KLi2Ba3Ag2Po2Te6 (Cmm2) was studied in r2SCAN+rVV10, where its volumetric mass density equals 6.17 g/cc, its decomposition energy (negative if stable) equals 13 meV/atom, its E_coh equals 3.49 eV per atom and its electronic DOS g(E_F) equals 0.10 per eV per atom.

CsTiNbO5 (Pnma) was studied in r2SCAN+D3, from the elastic constants, where its polycrystalline longitudinal sound velocity equals 5.26 km/s, its transverse elastic wave velocity v_t of the polycrystalline material equals 2.89 km/s and its Debye temperature (T_D) derived from the elastic tensor equals 376 K.

Within r2SCAN+U, CsFeO2 (I-42d) is found to have a maximum local magnetic moment of 3.67 μB, a saturation magnetisation μ_0M_s of 0.00 T and an E(lowest non-FM order) − E(FM) of -344 meV per magnetic atom. When CsFeO2 (Pbca) is measured, the ordered moment is 3.9 μB (for Fe, neutron powder diffraction).

ZnGaON (R3m) was studied in r2SCAN, where its K_0 equals 173 GPa.

Within r2SCAN, Li3Ni7TiO11 (P1) is found to have a net magnetization of 0.00 Bohr magnetons per atom.

Pb2TiO4 (P42/mbc) was studied in r2SCANh, where its volume per atom equals 16.1 A^3/atom.

NaLiZnS2 (P3m1) was studied in r2SCAN, where its volumetric mass density equals 2.92 g/cc and its E_coh equals 3.26 eV per atom. As measured, NaLiZnS2 (P-3m1) has a density of 2.885 g/cm³ (calculated from X-ray cell).

Within r2SCAN, V3N (P6322) is found to have a volumetric mass density of 6.10 g/cc, a decomposition energy (negative if stable) of 61 meV/atom, an E_coh of 5.47 eV per atom and an electronic DOS g(E_F) of 1.10 per eV per atom. As measured, V3N (phase not stated) has a density of 5.987 g/cm³ (X-ray density).

Within r2SCAN, the (102) surface of MgZnS2 (I-42d) is found to have a valence band maximum below the vacuum level of 6.53 eV.

Within r2SCAN, CdZn2O3 (Cc) is found to have a K_0 of 133 GPa.

Within r2SCAN, Sr3PbO4 (Fmm2) is found to have an E_f of -2.54 eV per atom.

Sc3O4 (Pm-3m) was studied in r2SCAN, where its volume per atom equals 11.5 A^3/atom.

Within r2SCAN, for the best-conducting or the mean polarisation, Cu3AlS4 (I-42m) is found to have an energy of the lowest-lying plasmon mode for the most conducting or the mean polarization of 1.93 eV.

Within r2SCAN, Al4B9 (R-3m) is found to have an E_f of -0.07 eV per atom.

Li2PbSiTe4 (I-42m) was studied in HSE06+D3, where its calculated smallest direct gap equals 1.43 eV, its volumetric mass density equals 5.85 g/cc and its decomposition energy (negative if stable) equals 34 meV/atom.

Within HSE06, CuHgZnAlSe4 (I-4) is found to have a net magnetization of 0.00 Bohr magnetons per atom.